DFT results

compound & space group & case & method & remark & calculated smallest direct gap [eV] & expt. \\
\hline
YGe$_2$SbTe$_5$ & P3m1 & P = 4 GPa & HSE06@PBE & doubtful: the step to a band edge, which was taken from another method's bands, may not hold here & 0.493 & - \\
rhombohedral BFO & R3c & P = 2.5 GPa & DFT (PBE) & - & 0.979 & - \\
HfWO$_5$ & Pm & - & SCAN & - & 0.811 & - \\
NaTa$_3$O$_8$ & Pmmn & [010] axis strained by +2.4%, remaining dimensions unchanged & HSE06@PBE & - & 5.077 & - \\
Cd$_2$SeTe & P$\bar{4}$m2 & - & GW (G0W0@PBE) & - & 1.110 & - \\
trigonal tellurium & P3$_2$21 & - & HSEsol & - & 0.601 & band gap = 0.33 eV (298 K) \\
yttrium orthoaluminate (YAlO$_3$) & R$\bar{3}$c & starting from the R3c structure & GW (G0W0@PBEsol) & - & 7.300 & - \\
BaCaZr$_2$O$_6$ & P4/mmm & - & vdW-DF-cx & - & 3.479 & - \\
rutile titania & - & - & DFT (PBEsol) & - & 1.893 & smallest direct gap = 3.2 eV (rutile) \\
Mg$_2$Sb$_2$O$_7$ & C2/m & - & r2SCAN meta-GGA & - & 3.172 & - \\
InGa$_3$SeS$_3$ & P3m1 & uniaxial strain ∥ [0001]: -3% & rSCAN & - & 1.291 & - \\
α-quartz germanium oxide & P3$_2$21 & ε$_{biax}$ = +1.2% in the (0001) plane & DFT (PBE) & - & 3.271 & unstrained GeO2 (hexagonal, quartz type, P3121): band gap = 6.6 eV \\
Pb$_2$SbCl & P3m1 & - & RPBE & - & 0.694 & - \\
NaBiZr$_2$O$_6$ & P4/mmm & in the NaBiTi$_2$O$_6$ lattice & HSE06 hybrid DFT & - & 4.153 & - \\
Al$_4$SbPAs$_2$ & Pm & ε$_{biax}$ = -3% in the (001) plane & HSE06@PBE & - & 0.962 & - \\
indium sulphide (In$_2$S$_3$) & R$\bar{3}$c & - & HSE06 hybrid DFT & - & 1.408 & In2S3 (β, I41/amd): smallest direct gap = 2.03 eV (300 K, optical) \\
TaNbO5 & Pmc21 & +3% biaxial strain in the (010) plane & HSE06@PBE & - & 4.498 & - \\
MgAl$_2$ZrO$_6$ & R32 & - & revPBE & - & 3.782 & - \\
Ga$_7$PAs$_6$ & R3m & ε$_{biax}$ = -2.4% in the (0001) plane & DFT (PBE) & - & 0.440 & - \\
Mg2SiO4 & I4/mmm & - & HSE06 hybrid DFT & - & 5.929 & Mg2SiO4 (forsterite, Pnma): band gap = 8.8 eV \\
boron phosphide (BP) & - & 2D sheet & r²SCAN+D3(BJ) & - & 1.095 & - \\
GaB$_3$N$_2$As$_2$ & Pmm2 & P = 8 GPa & GW (G0W0@PBE) & - & 0.807 & - \\
Pb$_2$ZrSnO$_6$ & I4mm & - & DFT (PBEsol) & - & 2.609 & - \\
indium monotelluride (InTe) & - & 2D sheet & HSE06@PBE & - & 1.992 & - \\
8H-zinc(II) sulfide & P6$_3$mc & ε$_{biax}$ = -0.5% in the (10$\bar{1}$0) plane & RPBE+D3 & - & 2.226 & unstrained ZnS (8H, P63mc): band gap = 3.83 eV \\
germanium difluoride (GeF$_2$) & P2$_1$2$_1$2$_1$ & ε$_{biax}$ = -3% in the (100) plane & rev-vdW-DF2 & - & 4.417 & - \\
rutile SnO2 & P42/mnm & +3% biaxial strain in the (001) plane, other dimensions held & HSE06@PBE & - & 2.414 & SnO2 (P42/mnm): band gap = 3.6 eV (n-type) \\
Ga$_3$AlB$_2$N$_6$ & Cm & P = 10 GPa & r2SCAN meta-GGA & - & 3.396 & - \\
Ru$_4$Ge$_3$Si & R3 & -2.25% equibiaxial strain in (0001), other strain components zero & HSE06@PBE & doubtful: the k-points may have missed a band edge, or a crossing of bands & 0.486 & - \\
MgBi$_2$TiO$_6$ & R$\bar{3}$ & ε$_{biax}$ = +1.5% in the (0001) plane & HSE06 hybrid DFT & - & 3.723 & - \\
wurtzite cadmium telluride & - & ε$_{biax}$ = +0.8% in the (0001) plane & HSE06@PBE & - & 1.532 & CdTe (P63mc): band gap = 1.47 eV (film, UV-Vis absorption) \\
Ge$_5$Si$_9$ & R3m & - & DFT (PBE) & - & 0.814 & - \\